First-principles data

ordered NiGe0.5Si0.5 (Pmc21, no. 26), biaxially strained by -3% in the (001) plane
functional: DFT-PBEsol
lattice constant a: 3.321 Å
lattice constant b: 5.456 Å
lattice constant c: 5.371 Å
density: 7.444 g/cm³
mean distance to the nearest neighbour: 2.289 Å
shortest distance from Ni to its first shell of neighbours: 2.265 Å

ordered Ge0.9Si0.1 (R3m, no. 160)
functional: DFT (LDA)
lattice constant a: 3.961 Å
lattice constant c: 48.49 Å
density: 5.155 g/cm³
mean distance to the nearest neighbour: 2.418 Å

marcasite-type CoAs2, uniaxial [100] strain of +1%
functional: DFT-PBE
lattice constant a: 5.171 Å
lattice constant b: 5.901 Å
lattice constant c: 3.100 Å
density: 7.331 g/cm³
mean distance to the nearest neighbour: 2.358 Å
shortest distance from Co to its first shell of neighbours: 2.358 Å
expt.: unstrained CoAs2 (orthorhombic, Pnnm): density 7.2 g/cm³

Fe3PbSn (R-3m, no. 166)
functional: DFT-PBE
lattice constant a: 5.376 Å
lattice constant c: 20.51 Å
density: 9.577 g/cm³
mean distance to the nearest neighbour: 2.624 Å
shortest distance from Fe to its first shell of neighbours: 2.528 Å
longest distance from Fe to its first shell of neighbours: 2.864 Å

Hf2ZrNbO8 (Pmm2, no. 25), biaxially strained by +1.5% in the (001) plane
functional: DFT-PBE
lattice constant a: 3.645 Å
lattice constant b: 3.645 Å
lattice constant c: 10.34 Å
density: 8.088 g/cm³
mean distance to the nearest neighbour: 2.076 Å
shortest distance from Nb to its first shell of neighbours: 2.059 Å

CuPt-ordered CuGaS2
functional: DFT-PBE
lattice constant a: 3.744 Å
lattice constant c: 17.66 Å
density: 4.585 g/cm³
mean distance to the nearest neighbour: 2.338 Å
expt.: CuGaS2 (chalcopyrite, I-42d): density 4.35 g/cm³

Ta3AlC2 MAX phase, uniaxial [0001] strain of +2%
functional: DFT-r2SCAN
lattice constant a: 3.077 Å
lattice constant c: 19.58 Å
density: 12.28 g/cm³
mean distance to the nearest neighbour: 2.314 Å
shortest distance from Al to its first shell of neighbours: 2.892 Å
longest distance from Al to its first shell of neighbours: 3.077 Å
expt.: unstrained Ta3AlC2 (P63/mmc): a = 3.1, c = 19.2 Å (293 K, diffraction), density 12.2 g/cm³ (theoretical density from lattice parameters)

ordered Hg0.5Zn0.5S0.5Te0.5 (Pmm2, no. 25)
functional: DFT-PBE
lattice constant a: 4.230 Å
lattice constant b: 4.332 Å
lattice constant c: 6.108 Å
density: 6.315 g/cm³
mean distance to the nearest neighbour: 2.539 Å
shortest distance from Te to its first shell of neighbours: 2.653 Å

beta-Ag2Te, biaxially strained by +3% in the (001) plane
functional: DFT-PBE
lattice constant a: 8.257 Å
lattice constant b: 4.666 Å
lattice constant c: 8.929 Å
density: 7.876 g/cm³
mean distance to the nearest neighbour: 2.866 Å
shortest distance from Ag to its first shell of neighbours: 2.827 Å
expt.: Ag2Te (monoclinic beta phase, P21/c): a = 8.162, b = 4.467, c = 8.973 Å (P21/c setting, on the paper's own axes); unstrained Ag2Te (hessite, P21/c): density 8.4 g/cm³ (calculated from X-ray cell)

cubic BaTiO3 (Pm-3m), at 2 GPa
functional: DFT-PBE
lattice constant a: 4.017 Å
density: 5.974 g/cm³
mean distance to the nearest neighbour: 2.175 Å
shortest distance from Ba to its first shell of neighbours: 2.840 Å
longest distance from Ba to its first shell of neighbours: 2.840 Å
change in volume: -1.197 %
expt.: BaTiO3 (cubic perovskite, Pm-3m) at ambient pressure: a = 4.012 Å (above 200 C), density 6 g/cm³

Fe6InO8 (Fm-3m, no. 225)
functional: PBE+U
lattice constant a: 9.571 Å

ordered Ge0.5Sn2.5N4 (Pm, no. 6), biaxially strained by +2% in the (001) plane
functional: DFT-PBE
lattice constant a: 8.875 Å
lattice constant b: 3.477 Å
lattice constant c: 8.744 Å
density: 5.563 g/cm³
mean distance to the nearest neighbour: 2.006 Å
shortest distance from Ge to its first shell of neighbours: 1.859 Å

ordered In0.5Ga0.5P0.25As0.75 (R3m, no. 160)
functional: DFT-r2SCAN
lattice constant a: 4.127 Å
lattice constant c: 40.57 Å
density: 5.201 g/cm³
mean distance to the nearest neighbour: 2.493 Å

CaCdCo4O8 (F-43m), at 5 GPa
functional: DFT-PBE
lattice constant a: 8.381 Å
density: 5.825 g/cm³
mean distance to the nearest neighbour: 1.956 Å
shortest distance from Cd to its first shell of neighbours: 2.122 Å
longest distance from Cd to its first shell of neighbours: 2.122 Å
change in volume: -2.643 %

VMoN2 (P-3m1), +2.4% biaxial strain in the (0001) plane
functional: DFT-PBEsol
lattice constant a: 2.849 Å
lattice constant c: 5.384 Å
density: 7.674 g/cm³
mean distance to the nearest neighbour: 2.102 Å
shortest distance from N to its first shell of neighbours: 2.077 Å
longest distance from N to its first shell of neighbours: 2.175 Å

collapsed tetragonal CaFe2As2 (I4/mmm, no. 139)
functional: DFT-PBEsol
lattice constant a: 3.936 Å
lattice constant c: 10.20 Å
density: 6.341 g/cm³
mean distance to the nearest neighbour: 2.448 Å
shortest distance from As to its first shell of neighbours: 2.282 Å
longest distance from As to its first shell of neighbours: 2.282 Å
expt.: a = 3.885 Å (tetragonal ThCr2Si2 type, 300 K, diffraction)

TiMoSi4 (F222, no. 22), uniaxial [001] strain of +3%
functional: DFT-PBE
lattice constant a: 4.662 Å
lattice constant b: 8.190 Å
lattice constant c: 8.817 Å
density: 5.054 g/cm³
mean distance to the nearest neighbour: 2.556 Å
shortest distance from Ti to its first shell of neighbours: 2.599 Å

InGaAl8As10 (Cm), +1% biaxial strain in the (100) plane
functional: DFT-PBE
lattice constant a: 21.13 Å
lattice constant b: 4.135 Å
lattice constant c: 11.65 Å
density: 3.902 g/cm³
mean distance to the nearest neighbour: 2.493 Å
shortest distance from As to its first shell of neighbours: 2.463 Å

WO3 (P4/nmm, no. 129), biaxially strained by -1% in the (110) plane
functional: DFT-PBE
lattice constant a: 5.318 Å
lattice constant c: 3.958 Å
density: 6.877 g/cm³
mean distance to the nearest neighbour: 1.826 Å
longest distance from W to its first shell of neighbours: 1.910 Å
expt.: unstrained WO3 (P21/c): density 7.16 g/cm³ (crystalline, approximate); unstrained WO3 (α (tetragonal), P4/nmm): a = 5.25, c = 3.915 Å (phase stable 720 to 900 C)

Ba2TaSnO6 (P4/mmm, no. 123), biaxially strained by +1.5% in the (001) plane
functional: DFT-PBEsol
lattice constant a: 4.165 Å
lattice constant c: 16.39 Å
density: 7.828 g/cm³
mean distance to the nearest neighbour: 2.221 Å
strain normal to the (001) plane: -0.752 %

chalcopyrite InGaP2 (I-42d), -3% biaxial strain in the (001) plane
functional: DFT-PBEsol
lattice constant a: 5.497 Å
lattice constant c: 11.58 Å
density: 4.678 g/cm³
mean distance to the nearest neighbour: 2.384 Å
shortest distance from Ga to its first shell of neighbours: 2.341 Å
longest distance from Ga to its first shell of neighbours: 2.342 Å

ZrSnO4 (P-4m2, no. 115)
functional: DFT-PBE
lattice constant a: 3.612 Å
lattice constant c: 5.437 Å
density: 6.412 g/cm³
mean distance to the nearest neighbour: 2.058 Å

Ga2AlB2N5 (Imm2, no. 44), biaxially strained by -1.2% in the (001) plane
functional: rVV10
lattice constant a: 2.895 Å
lattice constant b: 14.44 Å
lattice constant c: 4.290 Å
density: 4.778 g/cm³
mean distance to the nearest neighbour: 1.699 Å
shortest distance from Ga to its first shell of neighbours: 1.922 Å

ordered Mg0.5Zn0.5O (Pmn21, no. 31), at 5 gigapascals
functional: DFT-PBEsol
lattice constant a: 3.238 Å
lattice constant b: 5.544 Å
lattice constant c: 5.103 Å
density: 4.412 g/cm³
mean distance to the nearest neighbour: 1.946 Å
shortest distance from Zn to its first shell of neighbours: 1.952 Å

ZrVMnOs (F-43m, no. 216)
functional: DFT-PBE
lattice constant a: 6.199 Å
density: 10.80 g/cm³
mean distance to the nearest neighbour: 2.684 Å

Na3BS3 (C2/c, no. 15)
functional: DFT-PBEsol
lattice constant a: 11.71 Å
lattice constant b: 6.598 Å
lattice constant c: 8.300 Å
density: 2.058 g/cm³
mean distance to the nearest neighbour: 2.243 Å
β of the conventional cell: 117.7 °
expt.: a = 11.853, b = 6.664, c = 8.406 Å (on the paper's own axes)

TiCrSb2 (P-3m1, no. 164)
functional: DFT-PBEsol
lattice constant a: 4.045 Å
lattice constant c: 5.717 Å
density: 7.039 g/cm³
mean distance to the nearest neighbour: 2.711 Å

C15 ZrMn2 (Fd-3m)
functional: DFT-PBEsol
lattice constant a: 6.927 Å
density: 8.038 g/cm³
mean distance to the nearest neighbour: 2.590 Å

Ta2O5 (Cmmm, no. 65), biaxially strained by -1.5% in the (010) plane
functional: DFT (LDA)
lattice constant a: 3.764 Å
lattice constant b: 13.07 Å
lattice constant c: 3.791 Å
density: 7.867 g/cm³
mean distance to the nearest neighbour: 1.914 Å
shortest distance from Ta to its first shell of neighbours: 1.897 Å
expt.: unstrained Ta2O5 (phase not stated): density 8.02 g/cm³

CuAu-ordered Ga2AsP (P-4m2)
functional: DFT-PBE
lattice constant a: 3.977 Å
lattice constant c: 5.624 Å
density: 4.580 g/cm³
mean distance to the nearest neighbour: 2.421 Å
shortest distance from As to its first shell of neighbours: 2.466 Å
longest distance from As to its first shell of neighbours: 2.466 Å

InGa2Al3N6 (Cm, no. 8), biaxially strained by -1.2% in the (010) plane
functional: DFT-PBE
lattice constant a: 11.78 Å
lattice constant b: 3.247 Å
lattice constant c: 7.568 Å
density: 4.980 g/cm³
mean distance to the nearest neighbour: 1.918 Å
shortest distance from Ga to its first shell of neighbours: 1.926 Å

monoclinic Li2ZrO3 (C2/c, no. 15), biaxially strained by +1.5% in the (001) plane
functional: DFT-PBE
lattice constant a: 5.528 Å
lattice constant b: 9.213 Å
lattice constant c: 5.451 Å
density: 3.994 g/cm³
mean distance to the nearest neighbour: 2.088 Å
shortest distance from Li to its first shell of neighbours: 2.059 Å
expt.: Li2ZrO3 (C2/c): a = 5.427, b = 9.031, c = 5.423 Å (powder X-ray diffraction, on the paper's own axes); unstrained Li2ZrO3 (C2/c): density 4.15 g/cm³